DFT results

HSEsol predicts that ordered W₀.₇₅Mo₀.₂₅S₁.₅Se₀.₅ (P3m1) has a computed E_g^dir of 1.374 eV.
LDA predicts that Sc₃Y₃C₂ (C2) has a density of states within about 0.2 eV of the Fermi energy of 1.226 states/eV per atom.
r2SCAN gives ZnBa₂O₃ (Immm) (-1% axial strain in the [100] direction) a volume of 17.5 Å3/atom. Experimentally, unstrained ZnBa2O3 (C2/c) has a volume of 17.36 Å³/atom (diffraction).
HSE06 predicts that GaCuSr₂O₃S (P4/nmm) (+3.6% shear deformation between [001] and [110]) has a computed E_g^dir of 2.033 eV, a hole effective mass (harmonic mean over directions) of 0.989 m₀, a strain energy E_s of 3.603 meV per atom and a shear stress σ_s of 2.175 GPa. Experimentally, unstrained GaCuSr2O3S (P4/nmm) has a band gap of 2.43 eV (powder, diffuse reflectance).